Simulation summary

SG4 gives B19 TiPt [Pmma] (+3% uniaxial strain along [010]) a D(E) averaged from about 0.2 eV below to about 0.2 eV above E_F of 1.134 states/eV per atom, a Fermi-surface average of v_F of 2.857 10⁵ m/s, an elastic strain energy of 13.32 meV per atom and an applied uniaxial stress (σ > 0 for tension) of 8.765 GPa.
PET-OMat-S (machine-learned potential) gives lithium manganese zirconium sulfide (LiMnZrS4) [Imma] (remark: doubtful: it relaxed to a cell whose proportions differ from the given one's by over 8%) a lowest zone-centre optic mode frequency (negative when imaginary) of 51.87 cm-1.
DFT (PBEsol) predicts that FeCo3 intermetallic [Pmmn] (at 2.5 GPa) has a D(E) averaged from about 0.4 eV below to about 0.4 eV above E_F of 1.583 states/eV per atom, a spin polarization ratio near the Fermi energy of 2.71 % and a maximum spin magnetic moment on a single atom of 2.280 μB.
PET-MAD-S 1.6 (machine-learned potential) predicts that Cu5Sn4 intermetallic [I4/mmm] has a lowest zone-centre optic mode frequency (negative when imaginary) of -73.38 cm-1.
In the lab, LaFeNb2O7Cl (P4/mmm) shows a = 3.879, c = 11.861 Å (powder X-ray diffraction). r2SCAN meta-GGA predicts that LaFeNb2O7Cl [P4/mmm] has a mass per unit volume of 4.923 g/cm^3, a mean nearest-neighbour distance of 2.054 angstrom, a lattice parameter a of 3.865 angstrom, a length of lattice vector c of 11.92 angstrom and an avg. NN distance at the Fe site (2 neighbors) of 1.899 angstrom.
r²SCAN+SOC predicts that ordered NaAgGe0.5Sn0.5 [P-6m2] has a D(E) averaged from about 0.2 eV below to about 0.2 eV above E_F of 0.383 states/eV per atom.
DFT (PBEsol) predicts that Cr3Te2Se2 [C2/m] (spins alternating (010) planes) has a volume of 19.7 Å^3/atom.
Experimentally, CdS (P63mc) has an electron mass of 0.2 m_e (0 K). SCAN gives NaCl-type cadmium sulfide an average electron effective mass of 0.23 m0.
HSE06 hybrid DFT gives Mg2RuIn intermetallic [P6_3/mmc] a computed E_gap of 0.00 eV.
DFT (PBEsol) gives Cd4SSeTe2 [I-42m] a threshold energy for strong absorption (10 per micrometer) of 2.168 eV, a spectral reflectance at 589 nm of 27.27 %, an index of refraction n for 589 nm light of 3.121, an absorption index k at 589 nm of 0.425, an index of refraction n for 193 nm light of 1.710 and an absorption index k at 193 nm of 2.243.
PET-MAD-S 1.6 (machine-learned potential) predicts that PbGe6S2Se5 [C2/m] has an incompressibility of 39 GPa.
OFR2 predicts that gadolinium platinum germanide (GdPt3Ge) [P4mm] has a total magnetic moment per atom of 1.41 μB/atom.
MACE-MPA-0 (machine-learned potential) predicts that hafnium zirconium sulfide (HfZr2S6) [P-3m1] has a lowest zone-centre optic mode frequency (negative when imaginary) of 42.35 cm-1.
DFT (PBEsol) gives magnesium iridium oxide (Mg2IrO4) [P2/m] a total magnetic moment per atom of 0.03 μB/atom.
PET-OMat-S (machine-learned potential) gives vanadium gallium sulfide (V2GaS4) [I4_1/amd] (+2% uniaxial strain along [110], other dimensions held) (remark: doubtful) an elastic strain energy of 2.970 meV per atom and an applied uniaxial stress (σ > 0 for tension) of 2.547 GPa.
WC predicts that ordered ZnS0.25Se0.5Te0.25 [Pmm2] has an E_f of -0.56 eV/atom.
HSE06 hybrid DFT gives Pb4MnSe2Te3 [I4mm] (-2.4% biaxial strain in the (001) plane) (remark: not the ground state) a maximum spin magnetic moment on a single atom of 4.661 μB, an elastic strain energy of 14.33 meV per atom and a mean in-plane stress σ_∥ (positive = tensile) of -3.287 GPa.
AM05 gives strontium scandium oxide (Sr3Sc2O7) [I4/mmm] (remark: doubtful: the average over energy may be far from the value at the Fermi level itself, and can even change the other way) a D(E) averaged from about 0.4 eV below to about 0.4 eV above E_F of 0.912 states/eV per atom.
HSE06 hybrid DFT gives strontium magnesium hydride (Sr2MgH6) [P-3m1] (+2% uniaxial strain along [11-20]) a computed lowest direct bandgap of 4.016 eV, an elastic strain energy of 1.215 meV per atom and an applied uniaxial stress (σ > 0 for tension) of 1.701 GPa.
MACE-MPA-0 (machine-learned potential) gives Pb2TcO4 [I4/mmm] a volume of 14.3 Å^3/atom.
TASK predicts that indium magnesium titanium chloride (InMgTiCl6) [P312] has a maximum spin magnetic moment on a single atom of 0.871 μB.
Experimentally, unstrained Sb2Te3 (layered quintuple-layer structure, R-3m) has a band gap of 0.2 eV (scanning tunneling spectroscopy). r²SCAN+D3(BJ) gives antimony telluride [R-3m] (+0.75% biaxial strain in the (10-10) plane) a computed E_gap of 0.00 eV.
DFT (PBEsol) gives Sr2MgAsPO8 [R3m] a median photon energy of the optical transitions of 10.38 eV.
HSE12s gives magnesium vanadium oxide (MgV2O4) [Cmcm] (spins ferromagnetic) (remark: doubtful) a computed E_gap of 2.72 eV.
MACE-MPA-0 (machine-learned potential) gives NiCu3Al3 intermetallic [R3m] an incompressibility of 118 GPa.
DFT (PBEsol) predicts that mercury tungstate [I4_1/a] has an average electron effective mass of 0.52 m0.
SG4 predicts that magnesium mercury zinc sulfide (MgHg4Zn2S7) [Imm2] has a computed lowest direct bandgap of 0.403 eV.
r2SCAN meta-GGA predicts that TaVW2 [Fm-3m] has an incompressibility of 255 GPa.
SevenNet-0 (machine-learned potential) gives BaMgSbH [P4/nmm] an E_f of -0.75 eV/atom.
SevenNet-0 (machine-learned potential) gives iron indium nitride (Fe2InN) [P6_3/mmc] an elastic constant C44 of 9.17 GPa, a Poisson's ratio (Voigt–Reuss–Hill average) of 0.400, a longitudinal wave velocity of the polycrystalline aggregate of 3.111 km s⁻¹, a speed of sound (shear waves, polycrystal) of 1.271 km s⁻¹ and a Debye temperature from elastic wave velocities of 184.0 K.
MEAM (force field) gives Co3Ni [I4/mmm] (+2% uniaxial strain along [110]) an elastic strain energy of 3.261 meV per atom and an applied uniaxial stress (σ > 0 for tension) of 4.604 GPa.
r2SCAN meta-GGA predicts that W2Ru3Ni intermetallic [Cm] (+2.4% biaxial strain in the (100) plane) has a D(E) averaged from about 0.2 eV below to about 0.2 eV above E_F of 1.039 states/eV per atom, an elastic strain energy of 20.92 meV per atom and a mean in-plane stress σ_∥ (positive = tensile) of 9.847 GPa.